{"compound": "body-centered tetragonal Sn", "space_group": "I4/mmm", "measured": "volume = 29.51 Å³/atom (diffraction)", "method": "PBEsol", "average volume per atom [Å³/atom]": 26.2}
{"compound": "monoclinic Ca2Al3GaTe8", "space_group": "Pm", "method": "r2SCAN", "static dielectric constant": 13.8}
{"compound": "monoclinic PbLa2TiO6", "space_group": "P2_1/c", "method": "HSE06", "average distance from the Pb site to its 6 nearest neighbors [Å]": 2.508}
{"compound": "rhombohedral Ti2Hf5C7", "space_group": "R3m", "method": "B3LYP", "frequency of the lowest Γ-point optical mode (negative values denote imaginary frequencies) [cm⁻¹]": 42.71}